Computed values

| formula | symmetry | system | method | remark | result | lab value |
|---|---|---|---|---|---|---|
| BaCaTe2 | R3m | on the lattice of BaSrTe2 | hybrid DFT (HSE06) | - | computed electronic band gap 2.47 eV | - |
| orthorhombic Al2B3N4Sb | Imm2 | - | hybrid DFT (HSE06) | doubtful: it includes the strain energy of another functional's geometry | formation energy from the elements -0.37 eV/atom | - |
| tetragonal MgScZr2N | P4/mmm | keeping the MgScTi2N lattice | DFT-PBEsol | - | density of states within about 0.2 eV of the Fermi energy 0.460 states/eV per atom; Drude ħω_p (rms average over x, y and z) 4.480 eV; ħω_p,ab 4.315 eV; Drude plasma energy ħω_p along the c axis 4.794 eV; directionally averaged resistivity–mean free path product 12.69 10⁻¹⁶ Ω m²; ab-plane ρ × λ 13.85 10⁻¹⁶ Ω m² | - |
| hexagonal BaAs | P-62m | - | DFT (r2SCAN) | without LO-TO splitting | ω_max(Γ) 243 cm^-1 | - |
| TiIr | Cmmm | - | DFT-PBEsol | - | volume per atom 14.6 Å³/atom | TiIr (P4/mmm): volume = 15.21 Å³/atom (diffraction) |
| rhombohedral Sn5SSe3Te | R3m | [0001] axis strained uniaxially by +0.75% | DFT (LDA) | - | volume per atom 26.1 Å³/atom | - |
| hexagonal BaCaAs2 | P-6m2 | [1-100] axis strained uniaxially by -1% | hybrid DFT (HSE06) | - | mean strain normal to the load axis 0.273 % | - |
| hexagonal YBiCu2O4 | P-6m2 | 2/2 superlattice | DFT (r2SCAN) | - | direction-averaged hole mass m_h (harmonic mean) 2.602 m₀; median optical transition energy E_med 5.541 eV | - |
| Hf2Zr2CN3 | Pmmm | - | OFR2 | - | volume per atom 11.9 Å³/atom | - |
| tetragonal Ba4SbTe2Cl | I4/mmm | - | DFT (r2SCAN) | - | volume per atom 42.6 Å³/atom | - |
| PdCoO2 delafossite | - | under +3.6% shear between [11-20] and [0001] | PET-OMat-S (machine-learned potential) | - | energy relative to the unstrained structure 2.338 meV atom⁻¹; shear stress τ 1.893 GPa | - |
| tetragonal Be3ZnO4 | I-42m | - | PBEsol on HSE06 bands + spin-orbit coupling | - | one-third of the trace of the electron mobility tensor at 300 K 267.7 cm²/Vs; μ_e in the basal plane at 300 K 272.0 cm²/Vs; electron mobility parallel to c at 300 K 259.2 cm²/Vs | - |